Computed values

| formula | space group | system | lab value | functional | remark | result |
|---|---|---|---|---|---|---|
| Pt2Mo-type Ni2V(010) surface | Immm | 8.9-Å-thick slab | - | DFT (r2SCAN) | - | density of states within about 0.2 eV of the Fermi level 1.242 states/eV per atom |
| titanium niobium germanide (TiNbGe4) | F222 | O(i)[0] defect, 36-site supercell | - | DFT (r2SCAN) | - | largest shift of a host atom 0.369 Å |
| cubic Rb2S(111) surface | - | 9.0-Å-thick slab | - | DFT (r2SCAN) | - | mean distance to the nearest neighbour 3.365 Å; distance between the film's outermost nuclei 6.742 Å; shortest distance between two atoms 3.363 Å |
| B2 CdSr | - | - | - | DFT (LDA) | - | density of states within about 0.4 eV of the Fermi level 0.747 states/eV per atom |
| MgGeAs2 | I-42d | - | - | SevenNet-0 (machine-learned potential) | - | volume 25.5 Å³ per atom |
| gallium aluminum oxide (GaAlO3) | R3 | - | GaAlO3 (alloy, R-3c): band gap = 6.45 eV (film, XPS energy-loss onset) | HSE06@PBE | - | calculated widest gap near the Fermi level 5.700 eV; calculated gap between filled and empty levels 5.700 eV |
| ordered In0.2Ga0.6Al0.2Sb | Imm2 | - | - | DFT-PBE | - | lattice constant a 4.469 Å; lattice constant b 4.471 Å; lattice constant c 31.38 Å |
| ordered W0.5Mo0.5S1.5Se0.5 | P3m1 | Nb(W) defect (site 1 of 2), 16.7% Nb doping | - | DFT (LDA) | doubtful | net spin moment of the cell 0.000 μB; largest spin moment on one atom 0.000 μB |
| ordered GaP0.5As0.5(11-20) surface | P3m1 | 3.9-Å-thick slab | - | revPBE | - | electron affinity 3.61 eV |
| hafnium sulfide (Hf2S) | P6_3/mmc | O(S) defect, site fraction 1/8 | - | DFT-PBE | - | density of states within about 0.4 eV of the Fermi level 0.419 states/eV per atom |
| WMo | Cmmm | (100) surface, 6.3 Å film | - | DFT (LDA) | doubtful: it includes the strain energy of another functional's geometry | surface energy 4.20 J/m² |
| H2LaO2Y | P4/nmm | - | - | DFT-PBE | - | formation energy -2.23 eV per atom |
| ordered Ta0.5Nb0.5C | C2/m | - | - | WC | doubtful: it includes the strain energy of another functional's geometry | formation energy -0.71 eV per atom |
| CCdSeZr | P3m1 | - | - | DFT (LDA) | - | calculated band gap 0.92 eV |
| TaWMo intermetallic | I4mm | Mo(W)[0] defect, 27-atom host supercell, chemical potentials taken from the elemental phases | - | rSCAN | doubtful: it includes the strain energy of another functional's geometry | formation energy -0.09 eV |
| SSeTi | P-3m1 | two-dimensional crystal, 2 layers thick | - | DFT (LDA) | - | electron affinity 6.16 eV |
| AsGa3PSb | P3m1 | Bi(Sb) defect, site fraction 1/4 | - | DFT-PBEsol | - | density of states within about 0.4 eV of the Fermi level 0.069 states/eV per atom |
| potassium tin chloride (KSn2Cl5) | I4/mcm | In(Sn) defect, 25% In doping | - | DFT-PBE | - | net spin moment of the cell 1 μB; largest spin moment on one atom 0.261 μB |
| Si7Ge4Sn3 | Cm | - | - | DFT-PBE | - | volume 24.3 Å³ per atom |
| CoPt | Pmma | (001) surface, 9.1 Å film | - | MACE-MPA-0 (machine-learned potential) | - | surface energy 1.76 J/m² |
| MnP-type CrP | Pnma | (001) surface, 11.8 Å film | - | DFT (LDA) | doubtful | work function 5.03 eV |
| titanium tin oxide (TiSnO4) | I-4m2 | (100) slab, 7.8-Å-thick slab | - | hybrid DFT (HSE06) | - | ionization potential 8.21 eV |
| Sb2S3 | Pnma | sheet, 1 layer | - | r2SCAN+D3(BJ) | - | ionization potential 5.54 eV |
| Al | Fm-3m | (311) surface, 10.9 Å film | Al (Fm-3m): work function = 4.24 eV (298 K, contact potential difference) | DFT (LDA) | - | work function 4.19 eV |